DFT results

CsLi2Cl3 [Imm2]
functional: r2SCAN
hydrostatic piezoelectric coefficient dh: 15.3 pC/N
minimum principal converse piezoelectric coefficient d with the field along the polar axis: -24.0 pC/N
maximum shear piezoelectric coefficient: 52.4 pC/N
maximum thickness-shear electromechanical coupling coefficient k²: 18.6 %

AgAuBr2Cl2 [C2/c]
functional: vdW-DF-cx
density: 5.80 g/cc
formation energy with respect to competing phases: -2 meV atom⁻¹

CuZn3RhO5 [P3m1]
functional: r2SCAN
total magnetic moment per atom: 0.0 μB per atom

Sr8TiSn3O16 [Immm, No. 71]
functional: r2SCAN
me*: 3.90 m0

Hg3(SeO4)(TeO3)2 [P21]
functional: r2SCAN, of the electrons alone, at long wavelengths
birefringence: 0.181
index of refraction: 2.154

LiTi2Al5 [I4/mmm, No. 139]
functional: r2SCAN
E_f: -0.4 eV/atom

BaGeP2S6 [P21, No. 4]
functional: r2SCAN
density: 3.07 g/cc
formation energy with respect to competing phases: 42 meV atom⁻¹
cohesive energy Ec: 3.85 eV/atom

PaIr2BeB [I4mm]
functional: r2SCAN
calculated energy band gap: 0.0 eV

Sn2P2Se6 [P21/c]
functional: r2SCAN+rVV10 with independent particles and HSE06's gap, where absorption reaches 1 per μm
remark: by direct transitions alone, 0.29 eV above the indirect gap
photon energy at which the absorption coefficient reaches 1 μm⁻¹: 2.00 eV

LaYPd2Si6 [P4mm, No. 99], element: Pd
functional: r2SCAN
mean screening shift of the Pd 3d5/2 core level: 0.74 eV

Hf2CTe [P63/mmc, No. 194]
functional: phonons alone in PBEsol, at 300 K
electron MFP at 300 K: 20.1 nm

AlCl3F6 [R-3]
functional: HSE06
calculated direct band gap: 4.54 eV
density: 1.90 g/cc
formation energy with respect to competing phases: 190 meV atom⁻¹

ZnCl2 (zinc chloride) [R3, No. 146]
functional: r2SCAN+rVV10
wavenumber of the lowest optical phonon at the Γ point: 64 cm-1
highest Γ-point phonon frequency including LO–TO splitting: 324 cm-1
mean infrared-active phonon frequency: 122 cm-1

orthorhombic calcium titanate [Pnma, No. 62]
functional: r2SCAN
total magnetic moment per atom: 0.0 μB per atom

BaN2 (barium pernitride) [I4/mmm, No. 139]
functional: r2SCAN+rVV10
average volume per atom: 18 Å3/atom
expt.: BaN2 (C2/c): volume = 18.37 Å³/atom (295 K, diffraction)

C40 VSi2 [P6222]
functional: r2SCAN, for the best-conducting or the mean polarisation
remark: above a zero of ε1 at 0.70 eV that is too damped to count
lowest plasmon resonance energy (max-conductivity or avg. polarization): 21.25 eV